Computed values

With DFT (r2SCAN), we obtain for alpha-Zr (space group P6₃/mmc) a phonon contribution to the basal-plane electrical resistivity at room temperature of 44.72 micro-ohm cm, a c-axis ρe-ph at room temperature of 38.08 micro-ohm cm, an EPC constant λ of 0.534 and an electronic mean free path ℓ at room temperature of 3.931 nm. As measured, it has a resistivity of 42.4 μΩ cm (hcp), a resistivity of 40 μΩ cm (hcp, 293 K) and an electron–phonon coupling constant of 0.41 (hcp).
With DFT (PBEsol), we obtain for C₂HfNb (space group P4/mmm) (1 + 1 superlattice) a phonon contribution to the basal-plane electrical resistivity at room temperature of 21.51 micro-ohm cm, a c-axis ρe-ph at room temperature of 14.53 micro-ohm cm, an EPC constant λ of 0.609 and an electronic mean free path ℓ at room temperature of 5.973 nm.
With DFT (PBEsol), we obtain for TaNbCo6 (space group P-6m2) a phonon contribution to the basal-plane electrical resistivity at room temperature of 13.17 micro-ohm cm, a c-axis ρe-ph at room temperature of 9.820 micro-ohm cm, an EPC constant λ of 0.201 and an electronic mean free path ℓ at room temperature of 8.959 nm.
Calculations on CaPd₂Si₂ (space group I4/mmm) with DFT (PBEsol) yield a phonon contribution to the basal-plane electrical resistivity at room temperature of 20.73 micro-ohm cm, a c-axis ρe-ph at room temperature of 15.53 micro-ohm cm, an EPC constant λ of 0.435 and an electronic mean free path ℓ at room temperature of 6.689 nm.
With DFT (PBEsol), we obtain for cubic ReO3 (space group Pm-3m) (+2.4% biaxial strain in the (001) plane) (remark: doubtful) a phonon contribution to the basal-plane electrical resistivity at room temperature of 6.952 micro-ohm cm, a c-axis ρe-ph at room temperature of 5.910 micro-ohm cm, an EPC constant λ of 0.219 and an electronic mean free path ℓ at room temperature of 21.55 nm. Experimentally, unstrained ReO3 (Pm-3m) has a resistivity of 6.95 μΩ cm (300 K).
Calculations on TiW₃ (space group P4/mmm) with DFT (r2SCAN) yield a phonon contribution to the basal-plane electrical resistivity at room temperature of 6.960 micro-ohm cm, a c-axis ρe-ph at room temperature of 8.195 micro-ohm cm, an EPC constant λ of 0.319 and an electronic mean free path ℓ at room temperature of 10.87 nm.
With DFT (PBEsol), we obtain for HfN₂W (space group P-6m2) (remark: doubtful) a phonon contribution to the basal-plane electrical resistivity at room temperature of 24.39 micro-ohm cm, a c-axis ρe-ph at room temperature of 234.6 micro-ohm cm, an EPC constant λ of 0.144 and an electronic mean free path ℓ at room temperature of 13.71 nm.
Calculations on AuIn2 (space group Fm-3m) (+0.8% biaxial strain in the (001) plane) with DFT (r2SCAN) yield a phonon contribution to the basal-plane electrical resistivity at room temperature of 7.964 micro-ohm cm, a c-axis ρe-ph at room temperature of 8.286 micro-ohm cm, an EPC constant λ of 0.419 and an electronic mean free path ℓ at room temperature of 14.77 nm. When unstrained AuIn2 (Fm-3m) is measured, the resistivity is 6.3 μΩ cm (273 K).
With DFT (PBEsol), we obtain for ordered NbAs₀.₅P₀.₅ (space group P-6m2) (remark: doubtful) a phonon contribution to the basal-plane electrical resistivity at room temperature of 37.73 micro-ohm cm, a c-axis ρe-ph at room temperature of 13.80 micro-ohm cm, an EPC constant λ of 0.086 and an electronic mean free path ℓ at room temperature of 20.34 nm.
Calculations on Hf₂Pd (space group I4/mmm) with DFT (PBEsol) yield a phonon contribution to the basal-plane electrical resistivity at room temperature of 15.18 micro-ohm cm, a c-axis ρe-ph at room temperature of 17.07 micro-ohm cm, an EPC constant λ of 0.329 and an electronic mean free path ℓ at room temperature of 8.848 nm.
Calculations on nickeline (NiAs) (space group P63/mmc) (+2% biaxial strain in the (0001) plane, other dimensions held) with DFT (r2SCAN) yield a phonon contribution to the basal-plane electrical resistivity at room temperature of 16.75 micro-ohm cm, a c-axis ρe-ph at room temperature of 18.14 micro-ohm cm, an EPC constant λ of 0.543 and an electronic mean free path ℓ at room temperature of 5.467 nm. As measured, unstrained NiAs (P63/mmc) has a resistivity of 34 μΩ cm (powder, 300 K, four-lead). As measured, unstrained NiAs (niccolite, P63/mmc) has a resistivity of 200 μΩ cm (natural mineral sample).
With DFT (r2SCAN), we obtain for ordered WGe₀.₅Si₁.₅ (space group P4mm) a phonon contribution to the basal-plane electrical resistivity at room temperature of 14.21 micro-ohm cm, a c-axis ρe-ph at room temperature of 9.651 micro-ohm cm, an EPC constant λ of 0.087 and an electronic mean free path ℓ at room temperature of 43.53 nm.
Calculations on GaTi₂ (space group P6₃/mmc) with DFT (r2SCAN) yield a phonon contribution to the basal-plane electrical resistivity at room temperature of 97.06 micro-ohm cm, a c-axis ρe-ph at room temperature of 36.01 micro-ohm cm, an EPC constant λ of 0.684 and an electronic mean free path ℓ at room temperature of 1.984 nm.
With DFT (PBEsol), we obtain for BaRu2P2 (space group I4/mmm) a phonon contribution to the basal-plane electrical resistivity at room temperature of 18.46 micro-ohm cm, a c-axis ρe-ph at room temperature of 23.31 micro-ohm cm, an EPC constant λ of 0.208 and an electronic mean free path ℓ at room temperature of 12.32 nm.
With DFT (PBEsol), we obtain for Nb2VN3 (space group P-6m2) (remark: doubtful) a phonon contribution to the basal-plane electrical resistivity at room temperature of 26.33 micro-ohm cm, a c-axis ρe-ph at room temperature of 53.48 micro-ohm cm, an EPC constant λ of 0.107 and an electronic mean free path ℓ at room temperature of 20.43 nm.
Calculations on CaCuO2 (space group P4/mmm) with DFT (r2SCAN) yield a phonon contribution to the basal-plane electrical resistivity at room temperature of 4.339 micro-ohm cm, a c-axis ρe-ph at room temperature of 260.0 micro-ohm cm, an EPC constant λ of 0.112 and an electronic mean free path ℓ at room temperature of 31.04 nm.
With DFT (PBEsol), we obtain for B2 AlCo (+1% uniaxial strain along [001]) a phonon contribution to the basal-plane electrical resistivity at room temperature of 3.990 micro-ohm cm, a c-axis ρe-ph at room temperature of 3.831 micro-ohm cm, an EPC constant λ of 0.066 and an electronic mean free path ℓ at room temperature of 62.03 nm. When unstrained AlCo (Pm-3m) is measured, the resistivity is 16.6 μΩ cm.
With DFT (PBEsol), we obtain for tr3-CaSi₂ a phonon contribution to the basal-plane electrical resistivity at room temperature of 40.15 micro-ohm cm, a c-axis ρe-ph at room temperature of 27.64 micro-ohm cm, an EPC constant λ of 0.166 and an electronic mean free path ℓ at room temperature of 13.28 nm. As measured, CaSi2 (R-3m) has a resistivity of 33.2 μΩ cm (3-layer polytype, polycrystal, 273 K).
Calculations on fcc Cu (+1% uniaxial strain along [111]) with DFT (r2SCAN) yield a phonon contribution to the basal-plane electrical resistivity at room temperature of 1.712 micro-ohm cm, a c-axis ρe-ph at room temperature of 1.744 micro-ohm cm, an EPC constant λ of 0.126 and an electronic mean free path ℓ at room temperature of 39.57 nm. As measured, unstrained Cu (Fm-3m) has an electron–phonon coupling constant of 0.08 (femtosecond pump-probe reflectivity). As measured, unstrained Cu (fcc, Fm-3m) has a resistivity of 1.7 μΩ cm (298 K) and a resistivity of 1.7 μΩ cm (bulk).
With DFT (r2SCAN), we obtain for AlCMoW (space group P3m1) a phonon contribution to the basal-plane electrical resistivity at room temperature of 29.58 micro-ohm cm, a c-axis ρe-ph at room temperature of 90.60 micro-ohm cm, an EPC constant λ of 0.722 and an electronic mean free path ℓ at room temperature of 4.058 nm.
Calculations on fcc Pd (+1.5% biaxial strain in the (001) plane) with DFT (r2SCAN) yield a phonon contribution to the basal-plane electrical resistivity at room temperature of 9.738 micro-ohm cm, a c-axis ρe-ph at room temperature of 10.20 micro-ohm cm, an EPC constant λ of 0.414 and an electronic mean free path ℓ at room temperature of 7.421 nm. When unstrained Pd (Fm-3m) is measured, the resistivity is 10.8 μΩ cm (293 K) and the resistivity is 10.8 μΩ cm (bulk value).
With DFT (PBEsol), we obtain for CoSn₂ (space group I4/mcm) a phonon contribution to the basal-plane electrical resistivity at room temperature of 11.03 micro-ohm cm, a c-axis ρe-ph at room temperature of 23.62 micro-ohm cm, an EPC constant λ of 0.244 and an electronic mean free path ℓ at room temperature of 11.33 nm.
Calculations on SiZr₂ (space group I4/mcm) with DFT (r2SCAN) yield a phonon contribution to the basal-plane electrical resistivity at room temperature of 31.66 micro-ohm cm, a c-axis ρe-ph at room temperature of 11.99 micro-ohm cm, an EPC constant λ of 0.230 and an electronic mean free path ℓ at room temperature of 9.861 nm. When it is measured, the resistivity is 49.4 μΩ cm (tetragonal).
With DFT (PBEsol), we obtain for fcc Ir (-1.5% biaxial strain in the (001) plane) a phonon contribution to the basal-plane electrical resistivity at room temperature of 4.082 micro-ohm cm, a c-axis ρe-ph at room temperature of 3.912 micro-ohm cm, an EPC constant λ of 0.384 and an electronic mean free path ℓ at room temperature of 9.704 nm. Experimentally, unstrained Ir (Fm-3m) has a resistivity of 4.71 μΩ cm (wrought metal) and an electron–phonon coupling constant of 0.34 (by McMillan's formula, from Tc and Debye temperature with mu* = 0.13). Experimentally, unstrained Ir (fcc, Fm-3m) has a resistivity of 4.7 μΩ cm (298 K).
Calculations on body-centered cubic Mo (-1.6% biaxial strain in the (001) plane) with DFT (r2SCAN) yield a phonon contribution to the basal-plane electrical resistivity at room temperature of 5.061 micro-ohm cm, a c-axis ρe-ph at room temperature of 5.113 micro-ohm cm, an EPC constant λ of 0.419 and an electronic mean free path ℓ at room temperature of 13.51 nm. In experiments on unstrained Mo (Im-3m), the resistivity is 5 μΩ cm and the resistivity is 5.2 μΩ cm (293 K). In experiments on unstrained Mo (bcc, Im-3m), the electron–phonon coupling constant is 0.41 (by McMillan's formula, from McMillan equation with mu* = 0.13).
With DFT (PBEsol), we obtain for alpha-Ti (space group P63/mmc) a phonon contribution to the basal-plane electrical resistivity at room temperature of 51.44 micro-ohm cm, a c-axis ρe-ph at room temperature of 49.49 micro-ohm cm, an EPC constant λ of 0.630 and an electronic mean free path ℓ at room temperature of 2.576 nm. When it is measured, the resistivity is 45.35 μΩ cm (single crystal, in the basal plane, 273 K), the resistivity is 48 μΩ cm (single crystal, along c, 273 K) and the electron–phonon coupling constant is 0.38 (hcp).
With DFT (PBEsol), we obtain for breithauptite (NiSb) (space group P63/mmc) a phonon contribution to the basal-plane electrical resistivity at room temperature of 8.170 micro-ohm cm, a c-axis ρe-ph at room temperature of 10.64 micro-ohm cm, an EPC constant λ of 0.291 and an electronic mean free path ℓ at room temperature of 11.90 nm.
Calculations on Cu₂InSn (space group P-6m2) (on the lattice of AgCu2Sn) with DFT (r2SCAN) yield a phonon contribution to the basal-plane electrical resistivity at room temperature of 5.417 micro-ohm cm, a c-axis ρe-ph at room temperature of 7.850 micro-ohm cm, an EPC constant λ of 0.384 and an electronic mean free path ℓ at room temperature of 15.30 nm.
Calculations on ordered Nb₀.₅Ta₀.₅N (space group P-3m1) (on the lattice of HfTaN2) with DFT (PBEsol) yield a phonon contribution to the basal-plane electrical resistivity at room temperature of 28.16 micro-ohm cm, a c-axis ρe-ph at room temperature of 41.71 micro-ohm cm and an electronic mean free path ℓ at room temperature of 5.522 nm.
With DFT (r2SCAN), we obtain for fcc Ca (space group Fm-3m) (-4.5% biaxial strain in the (001) plane, other dimensions held) a phonon contribution to the basal-plane electrical resistivity at room temperature of 8.401 micro-ohm cm, a c-axis ρe-ph at room temperature of 8.296 micro-ohm cm and an electronic mean free path ℓ at room temperature of 18.06 nm. Measurements on unstrained Ca (Fm-3m) find a resistivity of 3.42 μΩ cm (298 K).
Calculations on ZrVB2 (space group P4/mmm) (on the lattice of ZrVC2) with DFT (PBEsol) yield a phonon contribution to the basal-plane electrical resistivity at room temperature of 6.663 micro-ohm cm, a c-axis ρe-ph at room temperature of 6.257 micro-ohm cm, an EPC constant λ of 0.284 and an electronic mean free path ℓ at room temperature of 14.53 nm.
With DFT (PBEsol), we obtain for IrO2 (space group P42/mnm) (+2.4% biaxial strain in the (001) plane) a phonon contribution to the basal-plane electrical resistivity at room temperature of 8.141 micro-ohm cm, a c-axis ρe-ph at room temperature of 14.22 micro-ohm cm, an EPC constant λ of 0.168 and an electronic mean free path ℓ at room temperature of 13.92 nm. Experimentally, unstrained IrO2 (rutile, P42/mnm) has a resistivity of 28 μΩ cm (single crystal, in the basal plane, 300 K, resistivity) and a resistivity of 49 μΩ cm (single crystal, along c, 300 K, resistivity).